Calculated properties

We ran PET-OMAD-S (machine-learned potential) on hexagonal AgAl3 [P-6m2] (remark: without LO-TO splitting) and found that its highest-frequency Γ mode without LO–TO splitting is 312 cm^-1.
We ran r2SCAN+SOC on TaSbS2 [P-6m2] (remark: doubtful) and found that its ⟨vF⟩ is 8.146 10⁵ m/s.
We ran PBE on rhombohedral HgZnSSe [R3m] and found that its min. optical phonon freq. at Γ (imag. as negative) is 35.07 cm^-1.
We ran MACE-MPA-0 (machine-learned potential) on cubic tantalum(IV) carbide (+0.8% biaxial strain in the (001) plane) (remark: without LO-TO splitting) and found that its highest-frequency Γ mode without LO–TO splitting is 451 cm^-1.
When rock-salt TiN [Fm-3m] (+3.6% uniaxial strain along [001]) is calculated with r2SCAN, the ρph(300 K) in the ab plane is 17.92 μΩ cm, the phonon contribution to the c-axis resistivity at 300 K is 34.12 μΩ cm, the electron-phonon interaction constant lambda is 0.972 and the electron mean free path (EMFP) at 300 K is 3.045 nm. As measured, unstrained TiN (Fm-3m) has a resistivity of 25 μΩ cm (bulk). As measured, unstrained TiN (face-centred cubic, Fm-3m) has a resistivity of 21.7 μΩ cm.
We ran HSE06@PBE on rhombohedral K4ZnAs2 [R-3m] (+2% biaxial strain in the (0001) plane, other dimensions held) and found that its calculated minimum vertical band gap is 1.366 eV.
When LiInSi [F-43m] is calculated with PET-OMAD-S (machine-learned potential), the speed of sound (longitudinal, polycrystalline) is 4.783 km/s, the S-wave velocity of the polycrystalline material is 2.837 km/s and the θD from elastic constants is 345.0 K.
We ran PET-OMat-S (machine-learned potential) on tetragonal AlB2N3 [I-4m2] (-0.5% biaxial strain in the (100) plane) and found that its strain energy is 0.931 meV/atom and its mean in-plane normal stress in the tension-positive convention is -3.955 GPa.
When CaF2-type cobalt disilicide (+1.5% uniaxial strain along [001]) is calculated with PBEsol, the mean atomic volume is 13 Å³ per atom. As measured, unstrained CoSi2 (Fm-3m) has a volume of 12.87 Å³/atom (diffraction).
We ran r2SCAN on rhombohedral yttrium hypocarbide [R-3m] (-3% biaxial strain in the (0001) plane, other dimensions held) and found that its DOS within ~0.2 eV of EF is 0.741 states/eV per atom, its ⟨vF⟩ is 2.619 10⁵ m/s, its Drude plasma energy ħω_p averaged over directions is 2.714 eV, its intraband plasma frequency ωp (E ∥ ab) is 3.056 eV, its ħω_p,c is 1.848 eV and its orientation-averaged ρλ product is 18.88 10⁻¹⁶ Ω m².
When rhombohedral thallium antimony ditelluride [R-3m] is calculated with PET-OMAD-S (machine-learned potential), the G_Hill is 17.70 GPa, the VRH-averaged elastic modulus E is 45.16 GPa, the single-crystal elastic constant C11 is 62.65 GPa, the single-crystal elastic constant C12 is 19.45 GPa, the single-crystal elastic constant C13 is 26.01 GPa and the single-crystal elastic constant C33 is 38.82 GPa.
When ScAl2N3 [P3m1] is calculated with PBE0, the calculated minimum vertical band gap is 5.059 eV.
When hexagonal diamond elemental silicon is calculated with revPBE, the mean atomic volume is 21 Å³ per atom. Measurements on Si (Fd-3m) find a volume of 20.02 Å³/atom (diffraction).
When trigonal PtCuAl2 [P3m1] is calculated with r2SCAN, the mean atomic volume is 14 Å³ per atom.
When hexagonal diamond elemental tin [P6_3/mmc] is calculated with PET-OMAD-S (machine-learned potential) (remark: without LO-TO splitting), the highest-frequency Γ mode without LO–TO splitting is 181 cm^-1. When Sn (beta-Sn, body-centred tetragonal, I41/amd) is measured, the highest zone-centre phonon is 125.1 cm⁻¹ (300 K, Raman scattering).
When fluorite cadmium difluoride [Fm-3m] (at 6 GPa) is calculated with PBEsol, the min. optical phonon freq. at Γ (imag. as negative) is 256.1 cm^-1, the lattice thermal conductivity at 300 K, averaged over x, y and z is 7.455 W/m-K and the κl,avg (300 K, no isotope scattering) is 7.498 W/m-K. When CdF2 (Fm-3m) at ambient pressure is measured, the thermal conductivity is 4.4 W/(m K) (300 K, steady-state longitudinal heat flow).
When antifluorite disodium telluride (-0.8% biaxial strain in the (001) plane) is calculated with PBE, the effective mass of electrons is 0.22 m₀.
We ran PBEsol on B2 cobalt monoaluminide (remark: doubtful) and found that its ⟨vF⟩ is 2.944 10⁵ m/s.
When tetragonal TiSi2C3 [I-4m2] (+2% biaxial strain in the (001) plane) is calculated with HSEsol, the calculated bandgap energy is 1.7 eV.
When β-cristobalite silicon(IV) oxide [I-42d] (+2.25% biaxial strain in the (001) plane) is calculated with PBEsol, the G_Hill is 28.17 GPa, the VRH-averaged elastic modulus E is 59.13 GPa, the single-crystal elastic constant C11 is 87.59 GPa, the single-crystal elastic constant C12 is -43.56 GPa and the single-crystal elastic constant C13 is 11.38 GPa. When unstrained SiO2 (amorphous, silica glass) is measured, the shear modulus is 31.2 GPa. When unstrained SiO2 (amorphous, vitreous) is measured, the Young's modulus is 73 GPa (298 K).
When cubic MoCu2Al [F-43m] is calculated with PBE, the magnetic moment per atom is 0.3 μB/atom.
We ran r2SCAN on LaIn3 [Pm-3m] and found that its room-temperature resistivity is 18 μΩ cm. Experiment gives LaIn3 (Pm-3m) a resistivity of 15.7 μΩ cm (AuCu3 type, single crystal, 300 K, four-probe dc).
We ran PBEsol on cubic boron monoarsenide [F-43m] (+1.5% biaxial strain in the (001) plane) and found that its min. optical phonon freq. at Γ (imag. as negative) is 678.6 cm^-1, its lattice thermal conductivity at 300 K, averaged over x, y and z is 1129 W/m-K, its 300 K lattice thermal conductivity (LTC) transverse to the c axis is 1136 W/m-K, its phonon thermal conductivity along the c-axis at 300 K is 1114 W/m-K and its κl,avg (300 K, no isotope scattering) is 1288 W/m-K. As measured, unstrained BAs (F-43m) has a thermal conductivity of 1200 W/(m K) (300 K) and a thermal conductivity of 1160 W/(m K) (295 K, time-domain thermoreflectance). As measured, unstrained BAs (zincblende, F-43m) has a thermal conductivity of 1160 W/(m K) (single crystal, 298 K, natural boron, highest of many spots, time-domain thermoreflectance).
We ran PET-MAD-S 1.6 (machine-learned potential) on trigonal Nb4Si2CN [P-3m1] and found that its K0 is 209 GPa.
We ran PBEsol on rock salt potassium fluoride (-1.5% biaxial strain in the (001) plane) and found that its mass density is 2.640 g/cm³, its ⟨dNN⟩ is 2.615 Å, its shortest F–X distance (X in the first shell) is 2.615 Å, its maximum first-shell bond length around fluorine is 2.672 Å and its out-of-plane strain ε⊥ for the (001) orientation is 0.635 %. In experiments on unstrained KF (Fm-3m), the density is 2.49 g/cm³ (initial density of shock specimen).
When fluorite-type PtSn2 [Fm-3m] (+3% uniaxial strain along [111]) is calculated with r2SCAN, the (ρλ)_ab is 14.69 10⁻¹⁶ Ω m², the (ρλ)_c is 13.77 10⁻¹⁶ Ω m², the strain energy is 3.858 meV/atom and the stress along the uniaxial loading direction (positive for tension) is 2.005 GPa.
When hexagonal LuAuGe [P6_3mc] (at 12 GPa) is calculated with PBE+SOC, the DOS within ~0.2 eV of EF is 0.147 states/eV per atom.
We ran PBE on A7 elemental antimony (-1% biaxial strain in the (10-10) plane) and found that its strain energy is 1.268 meV/atom and its mean in-plane normal stress in the tension-positive convention is -0.626 GPa.
We ran vdW-DF2 on cubic NbMo [Pm-3m] (1 + 1 superlattice) and found that its DOS within ~0.4 eV of EF is 0.756 states/eV per atom.
We ran LDA on tetragonal PbHCl [P4/nmm] and found that its effective mass of electrons is 0.23 m₀.
We ran PBEsol on rock salt calcium monosulfide [Fm-3m] (at 2 GPa) and found that its εs is 11. In experiments on CaS (Fm-3m) at ambient pressure, the static permittivity is 9.3.
We ran WC on tetragonal InAl2P3 [I-4m2] and found that its calculated minimum vertical band gap is 1.686 eV.